First-principles data

LaPdSn (space group F4̄3m, No. 216) by DFT-LDA => volume per atom 25.2 Å³ per atom
Al₄AsNP₂ (space group Pmm2, No. 25), external pressure of 1.5 GPa by DFT (PBE) => volume per atom 18.0 Å³ per atom
S₄SnV, sheet, +2% in-plane biaxial strain by DFT (PBEsol) => calculated electronic band gap 0.00 eV
BiSe₄V (space group P6̄m2, No. 187) by PBE+D3(BJ) => density ρ 6.929 g cm⁻³, average nearest-neighbor distance 2.713 Å, lattice constant a 3.504 Å, length of lattice vector c 12.98 Å, mean distance d_avg of the 6 nearest atoms from the Bi site 2.883 Å
Cu2SSe (space group P3m1), +0.75% uniaxial strain along [0001] by DFT (PBE) => avg. transverse strain ε_T -0.129 %
Fe₃Ni₈Pt (space group Pmmm, No. 47), ε_biax = -3% in the (001) plane by DFT (PBEsol) => calculated electronic band gap 0.00 eV
MoSeTe (space group R3m, No. 160), applied [11̄00]–[112̄0] shear of +6.75% by PBE+D3(BJ) => calculated electronic band gap 0.54 eV
AlGa3O6 (space group Cm) by DFT (PBEsol) => average electron effective mass 0.27 mₑ
Ba₂NbTe₆Ti (space group P3̄m1, No. 164) by SevenNet-0 (machine-learned potential) => compression modulus 30 GPa
Al₃RhRu₄Ti₂ (space group P4mm, No. 99) by DFT (PBEsol) => density of states within about 0.2 eV of the Fermi energy 0.475 states/eV per atom
ordered Hf₀.₅Zr₀.₅SiO₄ (space group I4̄m2, No. 119), +3% equibiaxial strain in (001), other strain components zero by DFT-LDA => lowest zone-centre optic mode frequency (negative when imaginary) 167.3 cm⁻¹
BrLi (space group P6₃/mmc, No. 194) by DFT (PBE) (remark: doubtful; without LO-TO splitting) => highest Γ-point phonon frequency 384 cm⁻¹; vs measured: BrLi (Fm-3m): highest zone-centre phonon = 171 cm⁻¹ (film, 295 K, far-infrared transmission minimum)
ordered Sn₀.₅Ge₀.₅ (space group F4̄3m, No. 216) by DFT (PBEsol) => energy difference ΔE with respect to the P3m1 phase -46.37 meV atom⁻¹
2H beta-GaSe, ε_biax = -1% in the (0001) plane by PBE+D3(BJ) => energy relative to the unstrained structure 1.794 meV atom⁻¹, average in-plane normal stress (+ tensile, − compressive) -1.126 GPa
Ni4SeTe3 (space group P-6m2) by r2SCAN meta-GGA (remark: doubtful: the average over energy may be far from the value at the Fermi level itself, and can even change the other way) => density of states within about 0.4 eV of the Fermi energy 0.650 states/eV per atom
CoNi₂Ru₃Si₃ (space group I4̄m2, No. 119) by DFT (PBEsol) => volume per atom 13.5 Å³ per atom
MnPtAlSn (space group F-43m) by DFT (PBE) => magnetic moment per atom 0.93 Bohr magnetons per atom
C₃Mo₂N₄Ti₅ (space group Cm, No. 8) by MACE-MPA-0 (machine-learned potential) => lowest zone-centre optic mode frequency (negative when imaginary) 90.63 cm⁻¹
ordered Mg₀.₂₅Zn₀.₅Hg₀.₂₅Se (space group Pmm2, No. 25), ε_biax = +1% in the (001) plane by PBE+D3(BJ) => volume per atom 25.1 Å³ per atom
NbO₈Ti₃ (space group C2/m, No. 12) by r2SCAN meta-GGA => distance from niobium to the closest atom in its first coordination shell 1.993 Å, longest center-to-vertex distance in the Nb coordination polyhedron 2.005 Å
Cr₃Fe₃Sn₂ (space group P6̄m2, No. 187), [0001] axis strained by +2%, remaining dimensions unchanged by DFT (PBE) => magnetic moment per atom 0.91 Bohr magnetons per atom
MoS₄Ti (space group P6̄m2, No. 187), external pressure of 4 GPa by GFN1-xTB (tight binding) => volume per atom 16.5 Å³ per atom
4H-CGe (space group P6₃mc, No. 186), input structure: variant 2 in space group P63mc by PET-MAD-S 1.6+D3(BJ) (machine-learned potential) => compression modulus 184 GPa
Ge₂S₅SbSc (space group P3m1, No. 156) by rev-vdW-DF2 => calculated lowest direct bandgap 0.847 eV
ordered Si₀.₅Ge₀.₅ (space group R3m, No. 160), ε_biax = +0.5% in the (0001) plane by DFT (PBEsol) => lattice constant a 7.875 Å, length of lattice vector c 9.584 Å, density ρ 3.899 g cm⁻³, average nearest-neighbor distance 2.387 Å, distance from silicon to the closest atom in its first coordination shell 2.374 Å, longest center-to-vertex distance in the Si coordination polyhedron 2.407 Å
Ge3C (space group P-4m2) by DFT (PBEsol) (remark: without LO-TO splitting) => highest Γ-point phonon frequency 551 cm⁻¹
HfSnGeSi3N8 (space group Pm) by DFT (PBEsol) => average electron effective mass 0.37 mₑ
antifluorite Li₂Te, external pressure of 1 GPa by DFT (PBEsol) => hole effective mass m_h* harmonically averaged over directions 0.439 mₑ
O₆Pb₂SnTi (space group P4/mmm, No. 123), external pressure of 15 GPa by DFT (PBEsol) => calculated lowest direct bandgap 1.734 eV
HINaRb (space group P4mm, No. 99) by SevenNet-l3i5+D3(BJ) (machine-learned potential) => C11 30.30 GPa, C12 9.79 GPa, C13 2.91 GPa, C33 23.26 GPa, C44 -0.02 GPa
ordered PbSi₀.₅Ge₀.₅N₂ (space group P3m1, No. 156), ε_biax = -1% in the (0001) plane by PBE+D3(BJ) => lattice constant a 3.150 Å, length of lattice vector c 14.42 Å, density ρ 7.654 g cm⁻³, average nearest-neighbor distance 1.927 Å, distance from lead to the closest atom in its first coordination shell 2.249 Å, longest center-to-vertex distance in the Pb coordination polyhedron 2.253 Å
As₅In₂Lu₃ (space group C2/m, No. 12) by DFT (PBEsol) => calculated electronic band gap 0.00 eV